crystal; space group; system; method; net magnetic moment μ [μB/atom]; experiment
manganese selenide; P63/mmc, no. 194; +1% uniaxial strain along [0001], other dimensions held; PBEsol; 0.00; -
Mn2FeCo; P4mm; +1.5% biaxial strain in the (110) plane, other dimensions held; PBEsol; 1.70; -
RbLiCoO2; Cccm, no. 66; -; r²SCAN; 0.00; -
CeYNi6B4; P6/mmm, no. 191; -; r²SCAN; 0.11; -
Cr3Te2Se; P-6m2, no. 187; -; PBE; 1.99; -
Ba2Co3P4; Ibam, no. 72; -; PBE; 0.00; -
Sr2RuSnO6; I4/m, no. 87; -; RPBE; 0.20; -
spinel CdCr2S4; Fd-3m; +0.5% biaxial strain in the (001) plane; PBEsol; 0.86; CdCr2S4 (spinel, Fd-3m): saturation moment per atom = 0.793 μB (single crystal, 4.2 K, vapor transport grown)
VZrS2Se2; P-3m1, no. 164; -; PBE; 0.18; -
quaternary Heusler MnCoNiSn; F-43m; -; rVV10; 1.25; saturation moment per atom = 1.2 μB (5 K, magnetisation isotherm to 50 kOe)
Mn2NH; R-3m, no. 166; -; r²SCAN; 1.43; -
RhCo; R-3m; -; TPSS; 1.15; -